Formula; Space group; System; Method; Remark; Result; experimental value
iridarsenite (IrAs2); P21/c; -; rev-vdW-DF2; -; "a 6.112 Å; b-axis lattice constant 6.123 Å; length of lattice vector c 6.218 Å; β 113.10 °"; a = 6.055, b = 6.072, c = 6.159 Å (powder, on the paper's own axes)
CsSCN; Pnma; -; SCAN; -; B0 14 GPa; bulk modulus = 13.2 GPa (adiabatic)
scheelite-type CaWO4; -; -; HSE06 hybrid DFT; -; "a 5.261 Å; length of lattice vector c 11.410 Å"; a = 5.242, c = 11.372 Å (scheelite, 298 K, X-ray diffraction)
Gd2O3; Ia-3; -; DFT (PBE); -; a 10.858 Å; a = 10.813 Å
γ-CuBr; F-43m; -; HSE06+D3; of the electrons alone, at long wavelengths; "optical index n 2.07; linear birefringence 0.000"; refractive index = 2.16 (at 535 nm)
Eu2O2(SO4); C2/c; -; revPBE; -; "longitudinal sound speed 4.64 km s⁻¹; vT 2.31 km s⁻¹; Debye temperature 324 K"; Debye temperature = 360 K (powder, calorimetric, common value for Y, La, Eu compounds, ±50 K)
α-MoO3; -; -; r2SCAN0; the highest of several in any direction; zone-centre longitudinal optic mode frequency 1127 1/cm; -
CsErZnTe3; Cmcm; -; rVV10; 4f levels left out; calculated direct band gap 1.25 eV; band gap = 2.12 eV (approximate value)
CrBr3 (chromium bromide); R-3; -; PBE0; -; magnetization M 0.75 Bohr magnetons per atom; saturation moment per atom = 0.75 μB (extrapolated to 0 K)
BeAlSiO4(OH); P21/c; -; SCAN; -; "a 4.622 Å; b-axis lattice constant 14.293 Å; length of lattice vector c 4.770 Å; β 100.26 °"; c = 4.633 Å (euclase, monoclinic, single crystal, 300 K, P21/a setting, single-crystal XRD, on the paper's own axes)
alpha-GeS; -; -; HSE06 hybrid DFT; -; volume 21.9 Å^3/atom; volume = 20.54 Å³/atom (diffraction)
α-MgH2; P42/mnm; -; vdW-DF2; -; formation energy from the elements -0.38 eV atom⁻¹; formation enthalpy = -76.1 kJ/mol
monoclinic ZrO2; P21/c; -; PBE+D3; -; volume 11.8 Å^3/atom; volume = 11.73 Å³/atom (298 K, diffraction)
orthorhombic I; Cmce; -; PBE0; -; ε∞ 5.62; -
zinc blende InAs; F-43m; -; vdW-DF-cx; -; TO phonon frequency at Γ 208 1/cm; zone-centre TO phonon = 217.3 cm⁻¹ (cubic, 298 K, Raman scattering)
rock salt LaSb; Fm-3m; -; HSE06 hybrid DFT; -; a 6.534 Å; a = 6.49 Å (powder, X-ray diffraction)
FeOCl; Pmmn; -; optB88-vdW, under hydrostatic pressure; -; B0 30 GPa; bulk modulus = 45 GPa (FeOCl type, 6 K, XRD equation of state)
ZnWO4; P2/c; -; r2SCAN+D4; -; "orientation-averaged shear modulus G 58.3 GPa; aggregate Young's modulus 156 GPa; isotropic Poisson's ratio 0.343; C11 248 GPa; C12 117 GPa; C13 128 GPa"; -
MoF5 (molybdenum fluoride); C2/m; -; r2SCAN+D3; D3 may have made this false; formation energy from the elements -2.68 eV atom⁻¹; formation enthalpy = -1387.4 kJ/mol (monoclinic, 298 K)
Be4Si2O7(OH)2; Cmc21; -; rVV10; -; "orientation-averaged shear modulus G 74.1 GPa; aggregate Young's modulus 166 GPa; isotropic Poisson's ratio 0.123; C11 209 GPa; C12 11.2 GPa; C13 25.2 GPa"; -
Li2In2SiS6; Cc; -; BEEF-vdW; -; volume 23.0 Å^3/atom; volume = 21.87 Å³/atom (296 K, diffraction)
L12 LaPd3; -; -; vdW-DF-cx; -; volume 18.0 Å^3/atom; volume = 18.85 Å³/atom (diffraction)
antifluorite K2O; -; -; DFT (PBEsol); -; a 6.332 Å; a = 6.44 Å (fluorite, X-ray diffraction)
spinel HgCr2S4; -; -; vdW-DF-cx; -; calculated electronic band gap 0.00 eV; optical gap = 1.4 eV (optical absorption edge)
scheelite-type SrMoO4; I41/a; -; DFT (PBE); the highest polar mode's; TO phonon frequency at Γ 786 1/cm; -
ZnIn2Te4 (zinc indium telluride); I-4; structure from r2SCAN with the rVV10 vdW correction; an optimally tuned hybrid with spin-orbit coupling; -; calculated electronic band gap 1.64 eV; band gap = 1.4 eV (roughly, a direct gap, at an unstated temperature, by optical absorption)
rhombohedral Bi2Te3; R-3m; -; vdW-DF2; -; "a 4.615 Å; length of lattice vector c 32.841 Å"; a = 4.383, c = 30.487 Å (hexagonal)
CdSiP2; I-42d; -; revPBE+D3; the highest of several in any direction; zone-centre longitudinal optic mode frequency 522 1/cm; -
orthorhombic BiTaO4; -; -; SCAN; -; volume 13.8 Å^3/atom; volume = 13.72 Å³/atom (diffraction)
BaV2O6·H2O; P212121; -; r2SCAN meta-GGA; -; B0 34 GPa; -
spinel ZnFe2O4; -; -; r2SCAN+U; -; formation energy from the elements -1.71 eV atom⁻¹; formation enthalpy = -1179.1 kJ/mol (cubic, 298 K)
Ba3MgNb2O9; P-3m1; -; DFT (PBE); -; static εr 54.5; static permittivity = 31 (ceramic, microwave frequency, sintered with Cu-B oxide aid)